DFT results

## Mg₂SrN₂ (P3̄m1), +1.5% strain applied along the [11̄00] axis
DFT-HSE06 results
theoretical smallest direct gap: 2.818 eV

## TiNaKF₆ (P312), (101̄0) plane strained biaxially by +2%
evGW0@r2SCAN results
theoretical smallest direct gap: 11.12 eV

## Ag3Tl2BiO6 (C2/m), +1.6% biaxial strain in the (100) plane, other dimensions held
DFT-HSE06 results
theoretical smallest direct gap: 2.383 eV
energy relative to the unstrained cell: 6.577 meV/atom
mean in-plane stress, positive in tension: 3.735 GPa

## Cd₂BeTe₃ (Cmc2₁)
DFT-HSE06 results
theoretical smallest direct gap: 2.260 eV

## barium antimonate (BaSb₂O₆) (P4/mmm), (001) plane strained biaxially by -2%
DFT-HSE06 results
remark: doubtful
theoretical smallest direct gap: 1.415 eV

## Rb₂TeBr₄I₂ (C2/m)
DFT-PBEsol results
theoretical smallest direct gap: 1.999 eV

## IrAgK₂Cl₆ (P3̄m1)
M06-HF results
remark: doubtful: the step to a band edge, which was taken from another method's bands, may not hold here
theoretical smallest direct gap: 9.353 eV

## Ga₂SrBa₂AsP₃ (Cm)
DFT-r2SCAN results
theoretical smallest direct gap: 0.316 eV

## ordered Cd₀.₂₅Zn₀.₇₅Se (P3m1)
r2SCAN+D3(BJ) results
theoretical smallest direct gap: 1.434 eV
experiment: Cd0.25Zn0.75Se (alloy, F-43m): band gap 2.46 eV (film, 15 K, photoluminescence)

## ordered Cd₀.₅Hg₀.₅Se₀.₅Te₀.₅ (R3m), (0001) plane strained biaxially by +3%
DFT-r2SCAN results
remark: doubtful: the gap is so narrow that the bands may be crossed or inverted
theoretical smallest direct gap: 0.020 eV

## lutetium niobate (LuNbO₄) (C2/m), at the lattice parameters of GaNbO₄
DD-RSH-CAM results
theoretical smallest direct gap: 6.822 eV

## InSbSSe₂ (P3m1)
LAK results
theoretical smallest direct gap: 0.918 eV

## Cd₂BaCs₂Se₄ (C2/m), under uniaxial strain of +3.6% in the [100] direction, other dimensions fixed
DFT-PBEsol results
theoretical smallest direct gap: 1.437 eV

## Li₄OI₂ (I4/mmm), at the lattice parameters of Li₄OBr₂
r2SCAN+D3(BJ)-ATM results
theoretical smallest direct gap: 5.208 eV

## Sc2YAlN4 (P3m1)
DFT-r2SCAN results
theoretical smallest direct gap: 2.245 eV

## Zn₂Mg₂BeTe₅ (R3m)
DFT-HSE06 results
theoretical smallest direct gap: 2.590 eV
hole mass (harmonic mean over directions): 0.336 m_e

## MgCd2O3 (P-3m1), -0.75% biaxial strain in the (0001) plane
DFT-HSE06 results
theoretical smallest direct gap: 2.081 eV

## RaLi₄Sb₂ (R3̄m), (0001) plane strained biaxially by +1%
DFT-HSE06 results
theoretical smallest direct gap: 1.620 eV
energy relative to the unstrained cell: 1.255 meV/atom
mean in-plane stress, positive in tension: 0.771 GPa

## ordered LiMg₀.₅Cd₀.₅As (P4̄m2), at the lattice parameters of Li₂MgCdP₂
DFT-PBEsol results
theoretical smallest direct gap: 1.136 eV

## BiTlLi₂I₄Br₂ (P1)
DFT-PBEsol results
theoretical smallest direct gap: 2.391 eV

## In₄CdP₄Se (R3m), [11̄00]–[112̄0] shear strain: +1.2%
DFT-HSE06 results
theoretical smallest direct gap: 1.184 eV
energy relative to the unstrained cell: 0.415 meV/atom
shear stress: 0.419 GPa

## BeZnSe2 (P-4m2), -1% uniaxial strain along [001]
SOGGA results
theoretical smallest direct gap: 2.418 eV

## TiBr2 (R3m)
LC-ωPBE results
theoretical smallest direct gap: 4.018 eV

## stannite Cu2ZnSiTe4 (I-42m), at 1.5 GPa
MS1 results
theoretical smallest direct gap: 0.620 eV
experiment: Cu2ZnSiTe4 (tetragonal, I-42m) at ambient pressure: band gap 1.47 eV